Computed values

compound, space group, case, expt., theory, remark, result
hexagonal titanium mononitride (TiN), P63/mmc, "neutral Ti vacancy, simulation box of 48 atoms", -, PBEsol, -, D(E) averaged from about 0.4 eV below to about 0.4 eV above E_F 0.357 states/eV per atom
Li2MgMn3O8, R-3m, "neutral O vacancy (next to 1 Li and 3 Mn), 28-atom cell, from the pure elements", -, WC, doubtful: it includes the strain energy of another functional's geometry, formation energy 4.0 eV
monoclinic VSnSe4, P2/m, -, -, PBE+D3(BJ), -, a-axis length 5.707 Å; lattice parameter b 3.531 Å; c 6.668 Å
orthorhombic indium monosulfide (InS), Pnnm, -, "smallest direct gap = 2.58 eV (orthorhombic, single crystal, 10 K, optical absorption)", HSE06, -, "calculated direct gap E_g,dir 2.511 eV"
trigonal lanthanum yttrium oxide (LaYO3), P3m1, "(11-20) slab, slab thickness = 5.7 Å", -, optB88-vdW, doubtful: it includes the strain energy of another functional's geometry, surface energy 1.5 J m⁻²
Li2ClBr, P4/mmm, "(110) surface, 5.3 Å film", -, PBEsol, -, ionization potential 6.8 eV
rhombohedral ordered Sc0.5Ga0.5N, R-3m, "(11-20) slab, slab thickness = 4.6 Å", -, PBE, doubtful: it includes the strain energy of another functional's geometry, surface energy 2.2 J m⁻²
tetragonal Sr2HfTiO6, I4/m, "(100) slab, slab thickness = 8.4 Å", -, PBEsol, -, electron affinity (EA) 3.1 eV
Zn3CdTe4, P-43m, -, -, LDA, doubtful: it includes the strain energy of another functional's geometry, mixing enthalpy with respect to R3m ZnTe and R3m CdTe 10.14 meV atom⁻¹
rhombohedral ordered Hf0.4Ti0.6C, R-3m, "W dopant on a Ti site (site 2 of 2), 11.1% W doping", -, PBE, -, "a-axis length 3.165 Å; c 38.56 Å; ⟨d_NN⟩ (dopant site, 6-fold coordination) 2.188 Å; change in cell volume per atom -0.145 %"
rhombohedral ordered W0.75Mo0.25, R-3m, "(0001) slab, slab thickness = 5.5 Å", -, PBEsol, -, work function 4.2 eV
monoclinic Sn2Sb2Se5, Cm, "(010) slab, slab thickness = 5.9 Å", -, PET-MAD-S 1.6 (machine-learned potential), -, surface energy 0.1 J m⁻²
orthorhombic ordered K0.6Na0.4Cl, Immm, "(010) slab, slab thickness = 12.1 Å", -, MACE-MPA-0+D3(BJ) (machine-learned potential), -, surface energy 0.2 J m⁻²
vanadium dioxide (VO2), -, "thin (100)-oriented layer, around 11 angstroms thick, outermost oxygen swapped out for selenium", -, PBEsol, -, work function 5.1 eV
monoclinic ordered W0.5Mo0.5O3, Pm, -, -, r2SCAN, doubtful: it includes the strain energy of another functional's geometry, formation energy -2.1 eV/atom
monoclinic HfGeZrTiO8, P2, -, -, revTPSS, doubtful: it includes the strain energy of another functional's geometry, formation energy -2.8 eV/atom
orthorhombic SnGe5, Imm2, "(010) slab, 18.5 Å layer with hydrogen surface passivation", -, PET-OMat-S (machine-learned potential), -, excess energy per unit surface area vs. the bulk and free H2 molecules 0.268 J m⁻²
trigonal ordered Sn0.5Ge0.5, P3m1, "Bi dopant on a Sn site (site 3 of 4), 25% Bi doping", -, RPBE, -, D(E) averaged from about 0.4 eV below to about 0.4 eV above E_F 0.342 states/eV per atom
GaAl4PAs4, R3m, "neutral As vacancy (site 2 of 4), 40-atom cell", -, PBE, -, mean outward NN displacement Δr around the defect -0.177 Å; maximum host-atom displacement 0.505 Å
cubic ordered GaAs0.25P0.75, P-43m, "Sb dopant on an As site, 1 out of 4", -, PET-OMAD-S (machine-learned potential), -, energy of substitution 0.7 eV
TiSi2, -, "(001) film, about 7 Å thick, with Al for the outermost Si", -, PBE, -, calculated band gap 0.0 eV
monoclinic WMo2S2Se4, Cm, "freestanding sheet, 1-layer", -, PBE+D3(BJ), -, electron affinity (EA) 3.7 eV
hexagonal ordered Ge1.5Si1.5N4, P-6, "neutral H interstitial defect, vs. pure elements, 28 atoms/cell", -, PBE, -, formation energy 2.6 eV
hexagonal iron germanide, -, "(10-10) slab, slab thickness = 5.7 Å", -, PBE, -, total magnetic moment per atom 0.9 μ_B/atom